* ScAl2Ga6 in P6/mmm: MACE-MPA-0 (machine-learned potential) (remark: doubtful: it relaxed to a cell whose proportions differ from the given one's by over 8%) lowest optical phonon frequency at Γ (imaginary shown as negative) -54.44 1/cm
* Ga2Sb4P5As in P3m1, with the lattice vectors of Ga2Al4P5As: HSE06 theoretical energy gap 0.00 eV
* CoAsO4 in P2/m: vdW-DF2 (remark: doubtful) electron effective mass 1.16 m_e
* BaSr2ZnSb2O in I4mm: r²SCAN cell volume per atom 32.1 Å³ per atom
* Ba2IrCuZn4 in Amm2: PBEsol formation energy per atom -0.19 eV atom⁻¹
* PbAl2O4 in P21/m: HSE06 theoretical energy gap 3.92 eV
* Si6H16O4P2 in P-1: LDA hole effective mass (harmonic mean over directions) 1.809 m_e
* BiI in F-43m: HSE06 theoretical energy gap 0.00 eV [experiment: BiI (C2/m): band gap 0.09 eV (ARPES)]
* C5H8NO3PS in P2_1/c, at a pressure of 3 GPa: DD-r2SCANH theoretical direct gap E_g,dir 5.273 eV
* V3ReS6Se2 in Imm2, with the lattice vectors of Ta3ReS6Se2: HSE06+D3(BJ) theoretical energy gap 0.00 eV
* Fe2ZrGe2 in I4/mmm: AM05 near-Fermi-level density of states (DOS, window half-width ≈ 0.2 eV) 1.060 states/eV per atom, near-E_F spin polarization -51.93 %, maximum site-projected spin moment 0.976 μB
* Ag5Au2 in I4/mmm, -1% biaxial strain parallel to (100): PBEsol cell volume per atom 16.6 Å³ per atom
* Ca4Ir4Si3Ge in R3: r²SCAN near-Fermi-level density of states (DOS, window half-width ≈ 0.4 eV) 0.533 states/eV per atom
* CBrN in Pmmn: PET-MAD-S 1.6+D3(BJ) (machine-learned potential) cell volume per atom 22.3 Å³ per atom
* W4Mo3 in R-3m: HSE06 near-Fermi-level density of states (DOS, window half-width ≈ 0.2 eV) 0.364 states/eV per atom
* Sn2PtSe6 in C2/m, under biaxial strain of +2% in the (001) plane, other dimensions fixed: HSE06 theoretical energy gap 1.05 eV
* TaNi2B4 in Immm, at 4.5 GPa: r2SCAN+rVV10 theoretical energy gap 0.00 eV
* ScSbLa2O6 in R3: PBEsol (remark: doubtful) electron effective mass 2.98 m_e
* Ni3Pt4Cu in P4/mmm, uniaxial strain ε = +3% along [001]: r²SCAN (remark: doubtful) cell volume per atom 13.3 Å³ per atom
* VAu2 in Immm: LDA (remark: not the ground state) magnetic moment 0.56 μ_B/atom
* BaSrCl4 in P4/mmm: GAM theoretical direct gap E_g,dir 5.010 eV
* AuCl3 in P21/c, +1% biaxial strain in the (001) plane: GW (G0W0 from r2SCAN) theoretical energy gap 3.65 eV
* C4F6 in R-3m, at a pressure of 1.5 GPa: LDA cell volume per atom 10.8 Å³ per atom
* CrMoSi2C4 in P3m1: r²SCAN magnetic moment 0.16 μ_B/atom